Ir₈La₁₆Ni₇O₄₈Y (P-1) / r2SCAN+U / volume: 12.6 Å³/atom
In7RhAs8S32 (I-4) / r2SCAN+rVV10 / volume: 25.1 Å³/atom
AgCuGeSe₃ (Cc) / HSE / volume: 23.8 Å³/atom
Hg₃Zr₅ (I4/mcm) / r²SCAN / volume: 22.0 Å³/atom
As₄Ba₃Sn₂ (P2₁/c) / r2SCAN+rVV10 / volume: 32.8 Å³/atom; vs measured: volume = 32.65 Å³/atom (diffraction)
OsPuSi (Pnma) / r²SCAN / volume: 17.8 Å³/atom
Nb₂O₁₄Ti₅ (Cmmm) / r²SCAN / volume: 10.9 Å³/atom
Heusler LuCu2In (Fm-3m), no spin / r²SCAN / volume: 17.1 Å³/atom; vs measured: LuCu2In (Fm-3m): volume = 17.24 Å³/atom (diffraction)